Calculated properties

[DFT (PBEsol)] TiSiC2 (P63mc, No. 186) (remark: doubtful): one-third of the trace of the high-frequency dielectric tensor = 15.02, n_avg (long-wavelength limit, mean over directions) = 3.876
[MACE-MPA-0 (machine-learned potential)] Mo4ZnC2P (P-6m2, No. 187): K0 = 207 GPa
[hybrid DFT (HSE06)] Cu2ZnI4 (P-42m): lowest zone-center optical phonon frequency (negative if imaginary) = 48.34 1/cm
[HISS] WMoSe4 (Cm, No. 8), 6 GPa: theoretical band gap = 1.14 eV; vs measured: Mo0.5W0.5Se2 (monolayer, P63/mmc): optical gap 1.57 eV (monolayer, 300 K, photoluminescence)
[HSE06+D3] InGa3Te3S (P3m1, No. 156), 1.5 GPa: lowest zone-center optical phonon frequency (negative if imaginary) = 21.46 1/cm
[rigid-ion Morse (force field)] BaMgO2 (P3121, No. 152) (remark: without LO-TO splitting): maximum zone-center phonon frequency (no LO-TO splitting) = 670 1/cm
[HSEsol] ScRuZn2 (I4/mmm, No. 139), in the YRuZn2 lattice: theoretical band gap = 0.00 eV
[DFT (PBEsol)] RbZn4P2As (P4/mmm, No. 123): C33 = 56.00 GPa, C44 = 14.95 GPa, Voigt-Reuss-Hill Poisson ratio ν_VRH = 0.266, polycrystalline longitudinal sound velocity = 3.795 km/s, polycrystalline transverse sound velocity = 2.143 km/s, θD from the mean sound velocity = 258.4 K